Within rev-vdW-DF2, the reaction Mo(CO)3* → Mo(CO)2* + CO* on Mo(110) (remark: this method missed its lab check) is found to have an ETS − EIS, with the adsorbed reactant as initial state of 0.42 eV.
B2 La1 Ru3 [P6/mmm] was studied in r2SCAN meta-GGA, where its unit-cell parameter a equals 5.581 Å and its unit-cell parameter c equals 3.018 Å. Measurements on it find a = 5.605, c = 3.006 Å (diffraction).
Zn(C₂H₅) + H → Zn + C₂H₆ (all species adsorbed on W(110)) was studied in harmonic transition-state theory on rev-vdW-DF2 (remark: this method missed its lab check on barriers; a lower path, on which other bonds change too, may exist), where its lg(kf/s⁻¹) at 200 °C, site-normalised, unit coverages equals -2.3, its lg(kf/s⁻¹) at 300 °C, site-normalised, unit coverages equals 0.4, its lg(kf/s⁻¹) at 400 °C, site-normalised, unit coverages equals 2.3 and its log10 kb (s⁻¹ per site, unit coverages) at 300 °C equals 1.2.
Within PBE0-D3(BJ)//ωB97X-D3(BJ), the gas-phase reaction Si(CH3)2(N(CH3)2)2 + SiH(OSiH3)3 → Si(CH3)2(N(CH3)2)(Si(OSiH3)3) + HN(CH3)2 (second reactant: a molecular model of a hydride; surface modeled: silica) (remark: not checked against measurements) is found to have a ΔH‡ (298 K, singlet path, vs. separated reactants) of 174.6 kJ/mol.
Diffusion of copper-site chromium via copper vacancies in Cu (path: the lowest for long-range travel) was studied in r2SCAN meta-GGA (remark: a rival form or path lies close; the same calculation in PBEsol missed its lab check), where its ΔVm (> 0 if the migration barrier rises under compression) equals 1.7 Å³, its biaxial strain sensitivity of the activation energy for migration, (111) plane, tension positive, signed minimum over orientations equals -28 meV/%, its strain derivative of the migration barrier for biaxial strain in the (111) plane (tensile positive), maximum over orientations equals -17 meV/%, its smallest signed change in migration barrier per unit tensile strain over all orientations, uniaxial stress along [100] equals -62 meV/% and its upper limit over orientations of the slope of hopping barrier versus tensile strain, uniaxial loading along [100] equals 36 meV/%.
Within transition-state theory on r2SCAN+rVV10, the reaction [C5H7O2]* + Hf(NMe2)4 → NMe2* + [C5H7O2]Hf(NMe2)3 (Hf(NMe2)4 = tetrakis(dimethylamido)hafnium) at a full inhibitor layer of acetylacetone (enol) (bound by Hacac + NH2* → C5H7O2* + NH3; 3.4 per nm²) on amorphous Si3N4 with 4.3 NH2 and 4.3 NH per nm² (1.16 nm² cell, gas at 10 Pa) (remark: not checked against measurements; from a constrained structure, not a true saddle; its edge-sharing tetrahedra may be unusually reactive; one patch of a glass that a learned potential made; other bonds change too; the slab has a lower form; with estimated vibrations) is found to have an Arrhenius parameter Ea for the rate constant from the adsorbed state at 250 °C of 5.60 eV, a log10 of the pre-exponential factor for the reaction from the adsorbed state in s⁻¹ at 250 °C of 13.1, a log10 k_fwd (k_fwd in s⁻¹, adsorbed reactant) at 250 °C of -40.8 and a log10 of the reactive sticking coefficient at 250 °C of -55.0.
An O atom (bonded to 1 In and 2 Ga; 3.87 Å from the defect) at an O vacancy (charge +2; the missing O was bonded to 4 Ga; nearest metals Ga at 2.1 Å, Ga at 2.1 Å, Ga at 2.1 Å, Ga at 2.2 Å and Ga at 3.3 Å) in a-InGaO (In:Ga = 1:2) was studied in HSE06 on r2SCAN geometries (remark: such values missed their lab check; a learned potential made the glass), where its ¹⁷O quadrupole coupling C_Q (eQV_zz/h) equals 5.51 MHz.
Within DD-PBE0 on HSE06 geometries, substitutional fluorine on the oxygen site (F_O) in bixbyite Y₂O₃ (charge 0, spin 1/2, about C1 symmetry, nucleus: Y with 6 O at 2.24 to 2.37 Å, 3.72 Å from the atom with the most spin) (remark: this charge is never the stable one) is found to have an atomic spin population (Voronoi partitioning) of 0.124 electrons.